Calculated properties

| formula | symmetry | theory | formation energy [eV/atom] | observed |
|---|---|---|---|---|
| hexagonal LaBr3 | - | PET-OMATPES (a learned potential that was trained on r²SCAN), at its own relaxed structure and not DFT's | -2.3 | formation enthalpy = -907.3 kJ/mol (powder, 298.15 K, solution calorimetry in HCl) |
| wurtzite AlN | P63mc | OFR2 | -1.5 | formation enthalpy = -318 kJ/mol, or -1.648 eV/atom (298.15 K) |
| kesterite Cu2ZnSnS4 | - | PBE+D3 | -0.5 | formation enthalpy = -468 kJ/mol, or -0.606 eV per atom (at 298 K, by reaction calorimetry from simple sulphides) |
| C40 VSi2 | P6422 | OFR2 | -0.4 | formation enthalpy = -125.52 kJ/mol (298 K) |